Calculated properties

1. hexagonal WSeTe in P63mc, hexagonal, -2.25% biaxial strain in the (0001) plane: HSE calculated band gap 1.17 eV
2. CdCl2-type NiCl2 in R-3m, +2% biaxial strain in the (0001) plane: DFT-LDA calculated band gap 0.49 eV [observed: unstrained NiCl2 (R-3m): band gap = 4.7 eV]
3. monoclinic titanium iridium palladium silicide (Ti2IrPdSi4) in Pm, monoclinic, -1.5% uniaxial strain along [010]: GGA-PBE calculated band gap 0.00 eV
4. tetragonal bismuth oxytelluride (Bi2O2Te) in I4/mmm, tetragonal: GGA-PBEsol calculated band gap 0.00 eV
5. orthorhombic scandium tantalate (ScTaO4) in Cmc21, orthorhombic: DFT-LDA calculated band gap 3.51 eV
6. GeSb2Se2Te2, sheet, +3.6% biaxial strain in its plane: rev-vdW-DF2 (remark: doubtful: the gap is so narrow that the bands may be crossed or inverted) calculated band gap 0.10 eV
7. trigonal Ga2S2Se in P-3m1, trigonal: GGA-PBEsol calculated band gap 0.00 eV
8. rhombohedral Cs2FI in R-3m, rhombohedral, at 6 GPa: r²SCAN+D3(BJ) calculated band gap 3.82 eV
9. monoclinic tungsten platinum silicide (WPt3Si4) in Pm, monoclinic: r²SCAN+rVV10 calculated band gap 0.00 eV
10. cadmium iodide (CdI2), ultrathin sheet, +3% biaxial strain in its plane: HSE06@PBE calculated band gap 3.49 eV
11. In3Ga2P5 in I-4m2, +1.2% uniaxial strain along [100]: HSE03 calculated band gap 1.31 eV
12. zircon lutetium orthovanadate, +1.5% uniaxial strain along [001]: HSEsol calculated band gap 4.29 eV [observed: unstrained LuVO4 (I41/amd): band gap = 3.87 eV (luminescence excitation spectra)]